Calculated properties

| Crystal | Symmetry | System | Functional | Remark | Result | observed |
|---|---|---|---|---|---|---|
| hcp Rh | - | P = 3 GPa | GGA-PBEsol | without LO-TO splitting | top zone-centre optical mode 261 cm⁻¹ | - |
| CsSnBr2I | Amm2 | uniaxially strained by +2% along [001] | HSE06@PBE | - | theoretical lowest direct bandgap 0.423 eV | unstrained CsSnBr2I (alloy, Pm-3m): band gap 1.65 eV (optical absorption onset) |
| Pd2RuNiGe2 | P-6m2 | - | MACE-MPA-0 (machine-learned potential) | - | B0 167 GPa | - |
| ordered W0.5Mo0.5O3 | P4cc | (001) biaxial strain, ε = -1.5% | GGA-PBEsol | - | elastic strain energy 3.531 meV per atom; direction-averaged in-plane stress σip (positive for tension) -2.537 GPa | - |
| GeBi3SbTe7 | P3m1 | +2.4% biaxial strain in (0001), no Poisson relaxation | r²SCAN+rVV10 | - | directionally averaged hole effective mass (harmonic mean) 0.266 m_e; elastic strain energy 10.38 meV per atom; direction-averaged in-plane stress σip (positive for tension) 2.044 GPa | - |
| Mn8Co13Ga2C6 | Fm-3m | - | GGA-PBE | - | a-axis length 10.46 angstrom | - |
| InGa2P3 | I-4m2 | - | r²SCAN+D3(BJ) | - | theoretical lowest direct bandgap 1.687 eV | - |
| wurtzite InN | - | - | PW91 | - | atomic volume 16.0 Å3/atom | volume 15.39 Å³/atom (diffraction) |
| Y2Sc2BN5 | R3m | - | PET-OMat-S (machine-learned potential) | - | minimum optical phonon frequency ω_min at the Γ point (imaginary modes negative) -518.0 cm⁻¹ | - |
| Fe5Co6Pt | Pmmm | - | DFT-LDA | - | maximum first-shell Fe–neighbour separation r_max 2.898 angstrom | - |
| Sc2BiAlO6 | R3 | - | GGA-PBE | - | atomic volume 12.2 Å3/atom | - |
| Fe2GaSb | P2_1 | (001) biaxial strain, ε = -1.6% | GGA-PBE | - | maximum first-shell Sb–neighbour separation r_max 3.099 angstrom; strain component in the direction normal to (001) 1.459 % | - |
| RuCoAl2 | P4/mmm | - | DFT-LDA | without LO-TO splitting | top zone-centre optical mode 406 cm⁻¹ | - |
| MgLa4P4O | P-43m | - | MACE-MPA-0 (machine-learned potential) | - | B0 68 GPa | - |
| 3R-MoSe2 | - | (0001) biaxial strain, ε = -3% | PBE+D3(BJ) | without LO-TO splitting | top zone-centre optical mode 353 cm⁻¹ | MoSe2 (monolayer, P63/mmc): highest zone-centre phonon 355.1 cm⁻¹ (monolayer, 4 K, near-resonant Raman) |
| MoNbS4 | P-6m2 | +2.4% biaxial strain in the (0001) plane | PBE+D3(BJ) | - | atomic volume 18.8 Å3/atom | - |